Computed values

vdW-DF3-opt1 predicts that a sheet of ZrS2 (R-3m) (4 layers) has an ionization potential of 6.49 eV. When ZrS2 (P-3m1) is measured, the ionisation energy is 6.9 eV (single crystal, (001) face, photoemission threshold).
rVV10 gives a two-dimensional crystal of monoclinic ordered GaSe0.75S0.25 (C2/m, no. 12) (1-layer slab) (remark: doubtful) an ionization potential of 5.96 eV.